Task: estimate the GFN1-xTB (tight binding) result for CSi3 (P3m1).
Answer: volume 16.3 Å³ per atom

Task: estimate the vdW-DF2 result for PdPtS₂ (I4₁22).
Answer: volume 21.2 Å³ per atom

Q: What does PBEsol give for InGaAlP₃ (Imm2)?
A: The volume is 21.9 Å³ per atom.

Task: estimate the r2SCAN result for TaNbO₅ (Pmc2₁).
Answer: volume 17.3 Å³ per atom

Q: What does SevenNet-0 (machine-learned potential) give for SnPbZr₆O₈F₁₂ (F4̄3m)?
A: The volume is 12.1 Å³ per atom.

Q: What does r²SCAN+SOC give for ThAl₃ (P6₃/mmc)?
A: The volume is 21.2 Å³ per atom.

Q: What does PBEsol give for Ta₂WSi₆ (C222)?
A: The volume is 14.0 Å³ per atom.

Q: What does r2SCAN give for YLuSiGeO₇ (P1)?
A: The volume is 13.3 Å³ per atom.

Q: What does MACE-MPA-0 (machine-learned potential) give for HZn2AsO5 (P-1)?
A: The volume is 12.3 Å³ per atom.
Experimentally, HZn2AsO5 (P-1) has a volume of 11.64 Å³/atom (diffraction).

Task: estimate the SevenNet-0+D3(BJ) (machine-learned potential) result for ordered SrZr₀.₅Ti₀.₅O₃ (I4/m).
Answer: volume 13.0 Å³ per atom

Q: What does r2SCAN give for ordered K₂Sn₀.₂₅Si₀.₇₅O₃ (Pm) (remark: doubtful)?
A: The volume is 14.9 Å³ per atom.

Task: estimate the PBEsol result for ordered Mg₀.₂Zn₀.₈S₀.₈Se₀.₂ (R3m).
Answer: volume 20.5 Å³ per atom